DFT results

* SnMg3Tl4F12 (Im-3m): r²SCAN volume 15 A^3/atom
* MgSr2Cl6 (P2_1/c): r2SCAN+rVV10 volume 25 A^3/atom
* NpRbCl4 (C2/c): r2SCAN+rVV10 volume 31 A^3/atom
* TcZnF6 (P-31c): r²SCAN volume 13 A^3/atom
* V2NbSr3O9 (P2): r2SCAN+U volume 12 A^3/atom
* Rh3Ba (R-3m): r²SCAN volume 19 A^3/atom
* Sm2BaSe4 (Pnma): r2SCAN+rVV10 volume 30 A^3/atom
* MoRu3Si2 (P4/mmm): r²SCAN volume 13 A^3/atom
* Co2F5 (P-1): r2SCAN+U volume 12 A^3/atom
* AgLaSrTe3 (P2_1/m): r2SCAN+rVV10 volume 34 A^3/atom
* V2CoNi2O8 (Cmce): r2SCAN+U volume 11 A^3/atom
* GaIr3Y2 (P6_3/mmc): r²SCAN volume 18 A^3/atom
* PuPb2RbCl8 (P-1): r2SCAN+U volume 34 A^3/atom
* Nb3O2Cl5 (Pnnm): r²SCAN volume 20 A^3/atom [experiment: volume = 19.56 Å³/atom (diffraction)]
* HfSc2Ca3As6 (C2/m): r²SCAN volume 23 A^3/atom
* InNiSb (F-43m): r²SCAN volume 20 A^3/atom
* Cr2Sr2OSe2F2 (I4/mmm): r²SCAN volume 18 A^3/atom
* HfScAs2 (R-3m): r²SCAN volume 20 A^3/atom
* PaCeNa2Te4 (P2/m): r2SCAN+rVV10 volume 33 A^3/atom
* CuAs10 (P-1): r2SCAN+rVV10 volume 24 A^3/atom
* Y2CaS3 (Immm): r²SCAN volume 22 A^3/atom
* MgAg2Rb2Cl6 (R-3m): r2SCAN+rVV10 volume 28 A^3/atom
* NbSc2LiN4 (Fmm2): r²SCAN volume 11 A^3/atom
* LiPbSmCl6 (P-31c): r2SCAN+rVV10 volume 27 A^3/atom